Within PBEsol, ordered CoNiGe$_{0.5}$Si$_{1.5}$ (Pm) is found to have a volume of 11.9 Å³/atom. Within PBE0@PBE, Ga7AlP3As5 (Cm) (-0.8% biaxial strain in the (001) plane) is found to have a calculated band gap of 2.46 eV. Within PBE, NiPtFe$_2$ (Cmmm) (-3% uniaxial strain along [001], other dimensions held) is found to have a mean distance to the nearest neighbour of 2.567 Å, a shortest distance from Ni to its first shell of neighbours of 2.567 Å and a longest distance from Ni to its first shell of neighbours of 2.603 Å. Within HSE06@PBE, Ge4SeTe3 (C2/m) (at 2 GPa) is found to have a calculated band gap of 0.41 eV. SnCuInAg (Pm) (-1% uniaxial strain along [001]) was studied in PBEsol, where its volume equals 19.5 Å³/atom. Within MEAM (force field), MnCo$_2$Fe$_3$ (P4/mmm) is found to have a volume of 11.8 Å³/atom. Within r2SCAN, TaNb3C4 (C2/m) (at 4.5 GPa) is found to have a lattice constant a of 10.45 Å, a lattice constant b of 3.152 Å, a lattice constant c of 5.461 Å, a density of 9.518 g/cm³, a mean distance to the nearest neighbour of 2.222 Å and a shortest distance from Ta to its first shell of neighbours of 2.216 Å. chalcopyrite silver aluminum telluride (on the lattice of AgGaTe2) was studied in PBEsol+D3, where its calculated band gap equals 1.22 eV. Experimentally, unstrained AgAlTe2 (I-42d) has a band gap of 2.3 eV. Within PBE+D2, Mg2CdZnS4 (P4mm) is found to have a formation energy of -0.97 eV/atom. ZnMg$_2$O$_3$ (P$\bar{3}$m1) (-0.5% uniaxial strain along [0001]) was studied in PBEsol, where its mean transverse strain equals 0.107 %. A15 V3As (Pm-3n) (+1.5% biaxial strain in the (110) plane) was studied in PBEsol, where its energy relative to the unstrained cell equals 6.477 meV/atom and its mean in-plane stress, positive in tension equals 5.619 GPa. Within LDA (VWN), Co2SiGe (P4/mmm) (-1% uniaxial strain along [110]) is found to have a density of states within about 0.2 eV of the Fermi level of 0.876 states/eV per atom, a mean Fermi velocity of 2.916 10⁵ m/s, a spin polarisation near the Fermi level of -40.63 % and a largest spin moment on one atom of 0.474 μB. AlCuCo (I4mm) was studied in revPBE, where its formation energy equals -0.18 eV/atom. Within PBEsol, InSc$_2$Y$_3$N$_6$ (Cm) is found to have a formation energy of -1.57 eV/atom. Ga4P3As (P-4m2) was studied in GFN1-xTB (tight binding), where its lowest optical phonon at the zone centre (negative if imaginary) equals 65.72 cm⁻¹. Within PBEsol, Hg$_6$S$_5$Te (P3m1) (remark: doubtful) is found to have a formation energy of -0.15 eV/atom. Within HSE06@PBE, KZnP (P63/mmc) (+1% biaxial strain in the (0001) plane) is found to have a calculated band gap of 1.65 eV. Within PET-MAD-S 1.6 (machine-learned potential), SnGe3 (P3m1) (+4.5% shear strain between [1-100] and [11-20]) (remark: without LO-TO splitting) is found to have a highest zone-center phonon of 273 cm-1. face-centered cubic gold was studied in optB88-vdW, where its elastic constant C44 equals 27.40 GPa. Experiment gives Au (Fm-3m) a C44 of 42.1 GPa (cubic, single crystal). Within PBEsol, TiMoCu (F-43m) (on the lattice of TiMoAl) is found to have a magnetic moment of 0.91 μB/atom. Si$_7$C (P3m1) (on the lattice of Ge7C) was studied in LDA, where its density of states within about 0.2 eV of the Fermi level equals 0.073 states/eV per atom. Ni$_3$Y (Pm$\bar{3}$m) was studied in r2SCAN, where its volume equals 14.0 Å³/atom. Measurements on Ni3Y (R-3m) find a volume of 14.57 Å³/atom (diffraction). Within PBEsol, W$_4$Nb (Fmmm) (-3% uniaxial strain along [010]) is found to have a longest distance from Nb to its first shell of neighbours of 2.829 Å and a mean transverse strain of 0.992 %. InGaAl2N4 (P-6m2) (at 2 GPa) was studied in r2SCAN+D3(BJ)-ATM+SOC, where its hole mass (harmonic mean over directions) equals 0.599 m_e.